With LDA, we obtain for HoRh2 (Fd-3m) a lattice constant a of 7.346 Å. In the lab, it shows a = 7.426 Å (C15 Cu2Mg type).

With vdW-DF-cx, we obtain for Pd(IO3)2 (Pbca) a formation energy of -0.34 eV/atom.

Calculations on MnBr2 (P-3m1) with LAK yield a theoretical least direct gap of 3.52 eV. Experiment gives MnBr2 (P-3m1) a band gap of 5.1 eV (film, 2 layers, 1.7 K, scanning tunnelling spectroscopy).

With B3LYP, we obtain for K2Sn2S5 (C2/c) (on the r2SCAN+rVV10 structure) a theoretical band gap of 2.68 eV. As measured, it has a band gap of 2.36 eV (monoclinic).

With HSEsol, we obtain for rock-salt CsF (Fm-3m) a formation energy of -2.73 eV/atom. Measurements on it find a formation enthalpy of -553.5 kJ/mol (cubic, 298 K).

Calculations on skutterudite LaRu4P12 with revTPSS yield a lattice constant a of 8.043 Å. Experimentally, it has a = 8.06 Å (filled skutterudite).

Calculations on c-BAs with MS2 yield an isotropic shear modulus of 141 GPa, an isotropic Young's modulus of 323 GPa, an isotropic Poisson's ratio of 0.142, an elastic constant C11 of 300 GPa, an elastic constant C12 of 75.1 GPa and an elastic constant C13 of 75.1 GPa. In experiments on it, the shear modulus is 128 GPa (zinc blende, single crystal, from measured elastic constants), the Young's modulus is 388 GPa (cubic, single crystal), the Poisson's ratio is 0.22 (cubic), the C11 is 285 GPa (zinc blende, single crystal, surface acoustic waves and picosecond ultrasonics) and the C12 is 79.5 GPa (zinc blende, single crystal, from C11 and literature bulk modulus).

Calculations on BaV2O6·H2O (P212121) with PBE+U yield an isotropic shear modulus of 14.4 GPa, an isotropic Young's modulus of 35.3 GPa, an isotropic Poisson's ratio of 0.229, an elastic constant C11 of 51.4 GPa, an elastic constant C12 of 18.7 GPa and an elastic constant C13 of 13.1 GPa.

With r²SCAN+rVV10, we obtain for CsAg5Te3 (P42/mnm) a formation energy of -0.35 eV/atom.

Calculations on Li2In2SiSe6 (Cc) with rVV10 yield a volume of 26.1 Å³/atom. In experiments on it, the volume is 25.07 Å³/atom (296 K, diffraction).

Calculations on orthorhombic SmAlO3 with r²SCAN yield a static dielectric constant of 19.2. In experiments on it, the static permittivity is 19.

Calculations on γ-Ag2WO4 (Fd-3m) with LDA yield a formation energy of -1.37 eV/atom. As measured, Ag2WO4 (phase not stated) has a formation enthalpy of -221.2 kcal/mol, or -1.37 eV/atom (298 K).

With r²SCAN0, we obtain for Rb3Ti3O(PO4)3(P2O7) (Pca21) a formation energy of -2.83 eV/atom.

Calculations on stannite Cu2ZnGeSe4 with rVV10 yield a formation energy of -0.33 eV/atom.

With B3LYP, we obtain for B2 ScIr a magnetic moment of 0.00 μB/atom.

Calculations on Th3N4 (R-3m) with HSEsol yield a formation energy of -1.78 eV/atom. Measurements on it find a formation enthalpy of -1315 kJ/mol (298 K).